{"formula": "CaLaNO", "sg": "R3m, no. 160", "case": "cell parameters taken from SrLaNO", "xc": "HSE06", "computed E_g^dir [eV]": 3.080}
{"formula": "calcium magnesium silicide", "sg": "P6₃mc, no. 186", "xc": "PET-OMAD-S (machine-learned potential)", "K_0 [GPa]": 47}
{"formula": "K₃In₂GaO₆ (potassium indium gallium oxide)", "sg": "C2/m, no. 12", "xc": "PBEsol", "computed E_g^dir [eV]": 2.581}
{"formula": "ditantalum silicide", "sg": "I4/mcm, no. 140", "xc": "r2SCAN-L", "E_form [eV/atom]": -0.5, "experiment": "formation enthalpy = -125.6 kJ/mol, or -0.4339 eV/atom (298 K)"}
{"formula": "MgCd₂F₆ (magnesium cadmium fluoride)", "sg": "P-31m, no. 162", "case": "cell parameters taken from MgZn₂F₆", "xc": "DD-RSH-CAM", "computed VBM–CBM gap [eV]": 10.1}
{"formula": "Ta₅Rh intermetallic", "sg": "P4/mmm, no. 123", "xc": "LDA", "density of electronic states g(E) within roughly 0.2 eV on either side of the Fermi level [states/eV per atom]": 0.828}
{"formula": "W₂PtPd₃ intermetallic", "sg": "Pmm2, no. 25", "xc": "PBEsol", "K_0 [GPa]": 284}
{"formula": "Sr₂Ca₂Mg₂AsP₃", "sg": "Cm, no. 8", "case": "shear strain of +1.5% between the [001] and [010] directions", "xc": "DD-r2SCANH", "computed VBM–CBM gap [eV]": 2.1}
{"formula": "Mg₂CdTeSe₂", "sg": "P2₁, no. 4", "xc": "r2SCAN", "volume [Å^3/atom]": 29}
{"formula": "GaAlB₂As₄", "sg": "Amm2, no. 38", "xc": "r2SCAN", "E_form [eV/atom]": -0.1}
{"formula": "ordered Sn₀.₂₅Ge₀.₃₇₅Si₀.₃₇₅", "sg": "Pm, no. 6", "xc": "N12", "E_form [eV/atom]": 0.1}
{"formula": "K2NaH2F", "sg": "Cm", "xc": "HSE06", "computed VBM–CBM gap [eV]": 4.4}
{"formula": "NaIrTe2", "sg": "P63/mmc", "xc": "HSE06", "computed E_g^dir [eV]": 1.313}
{"formula": "Nb₃Fe₃Ni₃InGa₂", "sg": "Imm2, no. 44", "xc": "MACE-MPA-0 (machine-learned potential)", "K_0 [GPa]": 181}
{"formula": "MgAgCuIn intermetallic", "sg": "F-43m, no. 216", "xc": "SCAN", "volume [Å^3/atom]": 17}
{"formula": "IrBiS", "sg": "Pca21", "xc": "r2SCAN", "average electron effective mass [m0]": 0.94}
{"formula": "LaYO3", "sg": "P3m1", "case": "1 + 1 superlattice", "xc": "PBEsol", "volume [Å^3/atom]": 15}
{"formula": "NaGaIn₂Br₆ (sodium gallium indium bromide)", "sg": "R-3, no. 148", "case": "cell parameters taken from NaGaIn₂Cl₆", "xc": "r2SCAN", "remark": "without LO-TO splitting", "highest optical phonon frequency at Γ [cm⁻¹]": 258}
{"formula": "Ru₄SnN₂O", "sg": "P-6m2, no. 187", "xc": "WC", "density of electronic states g(E) within roughly 0.2 eV on either side of the Fermi level [states/eV per atom]": 0.915}
{"formula": "AuGaS2", "sg": "R-3m", "xc": "HSE06", "computed E_g^dir [eV]": 2.492, "directional harmonic mean hole mass ⟨1/m_h*⟩⁻¹ [m0]": 0.527}
{"formula": "Cs₂SrPb₂Se₄ (cesium strontium lead selenide)", "sg": "C2/m, no. 12", "case": "(001) plane strained biaxially by -1.5%, remaining dimensions unchanged", "xc": "r2SCAN+rVV10", "total energy per atom referenced to zero strain [meV/atom]": 2.938, "mean in-plane normal stress in the tension-positive convention [GPa]": -0.909}
{"formula": "HfSb2", "sg": "I4/mcm", "xc": "r2SCAN", "volume [Å^3/atom]": 24, "experiment": "HfSb2 (Pnnm): volume = 24.00 Å³/atom (diffraction)"}
{"formula": "Hg3SSe2", "sg": "P3m1", "case": "-2.4% uniaxial strain along [11-20]", "xc": "r2SCAN", "remark": "without LO-TO splitting", "highest optical phonon frequency at Γ [cm⁻¹]": 268}
{"formula": "Hf₃B₄ (hafnium boride)", "sg": "Immm, no. 71", "xc": "HSE06", "E_form [eV/atom]": -0.9}